Calculated properties

PbSnAsF (Amm2)
functional: rev-vdW-DF2
V/N: 24.5 Å3/atom

Ga7AlN3As5 (Cm)
functional: MACE-MPA-0 (machine-learned potential)
V/N: 18.7 Å3/atom

hexagonal HfOsSi (hafnium osmium silicide) (P-62m, No. 189), +1.2% uniaxial strain along [11-20]
functional: PET-OMAD-S (machine-learned potential)
V/N: 15.5 Å3/atom

tetragonal TiAlC2 (titanium aluminum carbide) (P4/mmm, No. 123)
functional: DFT-LDA
V/N: 9.6 Å3/atom

orthorhombic Y3TaO7 (yttrium tantalum oxide) (Cmcm, No. 63), +2% biaxial strain in the (001) plane
functional: PET-OMat-S (machine-learned potential)
V/N: 13.8 Å3/atom
lab value: unstrained Y3TaO7 (C2221): volume 13.17 Å³/atom (diffraction)

rhombohedral YSc2Al2N5 (yttrium scandium aluminum nitride) (R-3m, No. 166)
functional: MACE-MPA-0 (machine-learned potential)
V/N: 10.9 Å3/atom

tetragonal In2Se (indium selenide) (I4/mmm, No. 139)
functional: PBE+D3(BJ)
V/N: 31.6 Å3/atom

rhombohedral MgZn4S4Se (R3m, No. 160)
functional: GGA-PBEsol
V/N: 20.5 Å3/atom

antiperovskite Sc3InN (Pm-3m, No. 221)
functional: GGA-PBE
V/N: 17.9 Å3/atom
lab value: volume 17.60 Å³/atom (diffraction)

cubic HfIn3N4 (hafnium indium nitride) (Pm-3m, No. 221)
functional: SevenNet-l3i5 (machine-learned potential)
V/N: 12.6 Å3/atom

Sr2Cu3InO7 (Pmmm), at 2 GPa
functional: r²SCAN
V/N: 12.0 Å3/atom

rhombohedral BaTiO3 (R3m, No. 160), -3% uniaxial strain along [0001]
functional: rigid-ion Morse (force field)
remark: doubtful
V/N: 12.6 Å3/atom
lab value: unstrained BaTiO3 (R3m): volume 12.84 Å³/atom (diffraction)

rhombohedral SrFe2HfO6 (strontium iron hafnium oxide) (R3, No. 146)
functional: r²SCAN
V/N: 11.8 Å3/atom

IrAg (Cmmm)
functional: GGA-PBEsol
V/N: 15.4 Å3/atom

trigonal NaLiO2 (sodium lithium oxide) (P3m1, No. 156)
functional: GGA-PBEsol
V/N: 10.4 Å3/atom

orthorhombic Gd2Rh3Si5 (gadolinium rhodium silicide) (Ibam, No. 72)
functional: PBE+U
V/N: 16.7 Å3/atom

ZrNiSi2 (Pmn21), +0.5% biaxial strain in the (001) plane
functional: GGA-PBEsol
V/N: 14.1 Å3/atom

CaSi6N8 (Imm2)
functional: GGA-PBEsol
V/N: 11.8 Å3/atom

monoclinic In3AlP2As2 (Cm, No. 8)
functional: GGA-PBEsol
V/N: 25.4 Å3/atom

hexagonal WMoS4 (tungsten molybdenum sulfide) (P-6m2, No. 187), +1.5% biaxial strain in the (0001) plane
functional: PET-OMat-S+D3(BJ) (machine-learned potential)
V/N: 18.0 Å3/atom

CuMnO2 (P4/mmm), at 4.5 GPa
functional: GGA-PBE
V/N: 10.0 Å3/atom
lab value: CuMnO2 (C2/m) at ambient pressure: volume 11.38 Å³/atom (diffraction)

orthorhombic WTiO4 (tungsten titanium oxide) (Cmmm, No. 65), +1.5% biaxial strain in the (001) plane
functional: revPBE
V/N: 11.4 Å3/atom

Pb2SbI (P3m1)
functional: PBEsol+D3(BJ)
V/N: 37.7 Å3/atom

rhombohedral LiIn intermetallic (R-3m, No. 166)
functional: PBEsol+SOC
V/N: 20.7 Å3/atom
lab value: LiIn (Fd-3m): volume 19.53 Å³/atom (diffraction)

CsCl-type PtMn, at 10 GPa
functional: GGA-PBEsol
V/N: 13.8 Å3/atom
lab value: PtMn (P4/mmm) at ambient pressure: volume 14.66 Å³/atom (diffraction)

rhombohedral CoNi2Cu2 intermetallic (R3m, No. 160), +1.5% biaxial strain in the (0001) plane
functional: r²SCAN
V/N: 11.1 Å3/atom

cubic IrSi (iridium silicide) (P2_13, No. 198)
functional: r²SCAN
V/N: 13.2 Å3/atom
lab value: IrSi (Pnma): volume 13.99 Å³/atom (diffraction)

L10 NiFe (P4/mmm, No. 123), -0.75% biaxial strain in the (001) plane
functional: EAM (force field)
V/N: 11.3 Å3/atom
lab value: unstrained NiFe (P4/mmm): volume 11.49 Å³/atom (diffraction)

In2Ga3Sc3N8 (Pm)
functional: r²SCAN
V/N: 13.5 Å3/atom

rhombohedral SnGeSe2 (R-3m, No. 166), +1% biaxial strain in the (0001) plane
functional: PBEsol+SOC
V/N: 24.1 Å3/atom

orthorhombic Zn3Pt3Si2 (zinc platinum silicide) (Pmmm, No. 47)
functional: GGA-PBEsol
V/N: 14.0 Å3/atom

monoclinic Pd2Au3Ag intermetallic (C2/m, No. 12), +0.5% biaxial strain in the (001) plane
functional: r²SCAN
V/N: 16.7 Å3/atom